Calculated properties

When the (1 1 2) facet of NiSeO4 in Cmcm is calculated with r2SCAN+U, the surface formation energy is 0.61 J/m2.

When V2(BF4)F6 in P1 is calculated with r2SCAN+U+rVV10, the mass per unit volume is 2.90 g/cm^3 and the energy relative to competing phases is 65 meV atom⁻¹.

We ran LDA on TiNb3Re2B4 in Amm2 and found that its bulk modulus B is 310 GPa.

When B2AsP in P3m1 is calculated with HSE06, the calculated Eg (direct) is 3.30 eV and the calculated band gap with SOC is 1.61 eV.

When tetragonal ReSi2 is calculated with r2SCAN, the mean atomic volume is 13.1 Å3/atom. As measured, it has a volume of 12.58 Å³/atom (diffraction).

We ran r2SCAN, against HSE06's band edges on a H interstitial (H_{i}) in Be2TeSe in I-42d and found that its donor energy level below the bottom of the conduction band is 1.83 eV, its min(ET − EV, EC − ET) for the deepest defect level is 1.13 eV, its acceptor level above the VBM is 1.13 eV and its formation energy of interstitial H⁺ with the Fermi level at the valence band maximum is 1.28 eV.

When La6Mg5Be7P6N24 in P1 is calculated with r2SCAN+U, at the ground state's structure, the estimated energy separation from the Ce³⁺ 5d state to the conduction band minimum is 0.39 eV.

When Cu2Ti5O12 in P21/c is calculated with r2SCAN+U, the largest site-resolved magnetic moment is 0.67 μ_B, the saturation magnetisation μ_0M_s is 0.00 T and the energy by which FM order is favored over the best competing order is -22 meV per magnetic atom.